Formula, Symmetry, Case, Theory, WF [eV], experimental value
Zr2Pt2GeSi(11-20) surface, "R3m, #160", 6.5 Å thick film, PBE, 4.0, -
Pd(110) surface, "Fm-3m, #225", 5.6 Å thick film, PBE, 5.0, work function = 5.2 eV ((110) face)
NiSi, -, "(001) slab, ≈8-Å-thick layer", PBE, 4.5, -
LiHg3, -, "(0001) slab, thickness of about 7 Å, with substitution of the outermost Hg by Zn", PBEsol, 3.8, -
Mg4Sb2O, I4/mmm, "(001) surface, 7.2 Å film", vdW-DF, 4.1, -
ZrOs(110) surface, "Pm-3m, #221", 11.6 Å thick film, PBE, 4.3, -
ScVSi4, -, "(110) film, about 8 Å thick (on the ordered crystal's own axes)", PBEsol, 3.9, -
B33 ZrNi, Cmcm, "(010) surface, 14.8 Å film", r2SCAN, 3.7, -